| crystal | space group | system | functional | result | lab value |
|---|---|---|---|---|---|
| rock-salt SrS | Fm-3m | at 3 GPa | PBEsol | unit-cell edge length a 5.877 Å; volumetric mass density 3.917 g/cm^3; average nearest-neighbour interatomic distance 2.938 Å; shortest Sr–X distance (X in the first shell) 2.938 Å; d_max from Sr to its first coordination shell 2.938 Å; relative volume variation -4.916 % | SrS (cubic, Fm-3m) at ambient pressure: a = 6.02 Å, density 3.7 g/cm³ (288 K) |
| rhombohedral barium titanium oxide | R3m | - | PBEsol | unit-cell edge length a 5.635 Å; c lattice constant 6.923 Å; volumetric mass density 6.102 g/cm^3; average nearest-neighbour interatomic distance 2.064 Å; shortest Ti–X distance (X in the first shell) 1.889 Å | a = 5.657, c = 6.957 Å (diffraction); BaTiO3 (phase II): density 6.02 g/cm³ (calculated density, as from X-ray cell) |